Calculated properties

With DFT-LDA, we obtain for the (100) surface of FeCo3 [I4/mmm] (8.7 Å film) a net spin moment of 1.84 μ_B/atom.
Calculations on a slab cut parallel to the (100) plane of Pd₈MnV₂ (about 13 Å thick (on the ordered crystal's own axes), with Au for the outermost Pd) with r²SCAN yield a net spin moment of 0.83 μ_B/atom.
With HSE, we obtain for InPd₂Tb₂ [#127] a net spin moment of 2.49 μ_B/atom. When it is measured, the saturation moment per atom is 3.82 μB (in a saturating field, 2 K, magnetisation up to 14 T along the easy c axis).
Calculations on the (1 1 0) surface of PtFe₄ [#87] (4.6 Å film) with r²SCAN+rVV10 yield a net spin moment of 2.64 μ_B/atom.
With GGA-PBEsol, we obtain for the (1 1 0) surface of Ni₅Fe₄Mn [#83] (7.8 Å film) a net spin moment of 1.74 μ_B/atom.
Calculations on the (100) surface of Co2Pt [C2/m] (7.7 Å film) with HSE yield a net spin moment of 1.59 μ_B/atom.
Calculations on Pt₂Fe [#139] with HSE yield a net spin moment of 1.35 μ_B/atom.
With GGA-PBEsol, we obtain for CrBO₄ [#82] a net spin moment of 0.17 μ_B/atom.
With r²SCAN, we obtain for a slab cut parallel to the (101) plane of Co₂MoTi₃ (about 9 Å thick ({310} on the underlying cubic axes), with Rh for the outermost Co) a net spin moment of 0.28 μ_B/atom.
Calculations on the (1 0 0) surface of AlMn₂Si [#139] (7.5 Å film) with SOGGA yield a net spin moment of 1.36 μ_B/atom.
Calculations on the (1 1 0) surface of Ga₂CoIr [#123] (8.3 Å film) with HISS yield a net spin moment of 0.42 μ_B/atom.
Calculations on the (010) surface of SrVO3 [P21/m] (7.9 Å film) with r²SCAN yield a net spin moment of 0.20 μ_B/atom.
Calculations on the (1 1 0) surface of Heusler AlTiZr₂ (4.8 Å film) with r²SCAN yield a net spin moment of 1.00 μ_B/atom.
With HSE, we obtain for the (0 1 0) surface of Ga₂Mn₂Sc₂C [#12] (4.9 Å film) a net spin moment of 1.16 μ_B/atom.
Calculations on Co₂TaTe₃ [#11] with rev-vdW-DF2 yield a net spin moment of 0.21 μ_B/atom.
Calculations on Np₄AsP₃ [#229] with LDA+SOC yield a net spin moment of 1.60 μ_B/atom.
With GGA-PBEsol, we obtain for the (1 0 0) surface of PtIr₂Fe [#119] (3.8 Å film) a net spin moment of 0.93 μ_B/atom.
With HSE, we obtain for MnMg₂Br₆ [#162] a net spin moment of 0.56 μ_B/atom.
With GGA-PBEsol, we obtain for the (010) surface of Mn2Co3Si [Cmmm] (17.9 Å film) a net spin moment of 1.46 μ_B/atom.
With r²SCAN+rVV10, we obtain for Cr3Pd7 [C2/m] (remark: not the ground state) a net spin moment of 1.06 μ_B/atom.
With vdW-DF-C09, we obtain for a slab cut parallel to the (001) plane of Al₈Rh₂Fe (about 11 Å thick (on the ordered crystal's own axes), with In for the outermost Al) (remark: doubtful) a net spin moment of 0.03 μ_B/atom.
With r²SCAN, we obtain for Cr₃CAs [#63] (remark: not the ground state) a net spin moment of 1.09 μ_B/atom.
Calculations on the (1 1 0) surface of Ni₂Ge₃O₈ [#12] (4.9 Å film) with r²SCAN yield a net spin moment of 0.31 μ_B/atom.
Calculations on the (1 0 0) surface of CoRhRu [#107] (9.2 Å film) with BEEF-vdW (remark: doubtful) yield a net spin moment of 0.53 μ_B/atom.
With GGA-PBEsol, we obtain for the (1 0 0) surface of NiCoSrP₂ [#119] (3.8 Å film) a net spin moment of 0.00 μ_B/atom.
Calculations on the (11-20) surface of NiCo₂PdGe₂ [#156] (4.0 Å film) with optB86b-vdW yield a net spin moment of 0.51 μ_B/atom.
With HISS, we obtain for the (0 0 1) surface of Pt₄Fe₃Ti₂ [#12] (7.7 Å film) a net spin moment of 1.17 μ_B/atom.
Calculations on the (10-10) surface of hexagonal perovskite VCsCl₃ (12.4 Å film) with r²SCAN (remark: not the ground state) yield a net spin moment of 0.60 μ_B/atom.
With HSE, we obtain for the (010) surface of Ba2RuO2Se2 [C2/m] (10.0 Å film) a net spin moment of 0.29 μ_B/atom.
With HSE, we obtain for CrTi₄N₅ [#139] (remark: not the ground state) a net spin moment of 0.23 μ_B/atom.
With r²SCAN, we obtain for the (11-20) surface of CoSrAsO₆ [#149] (7.3 Å film) a net spin moment of 0.22 μ_B/atom.
Calculations on CoCuAl5 [R3m] with r²SCAN yield a net spin moment of 0.13 μ_B/atom.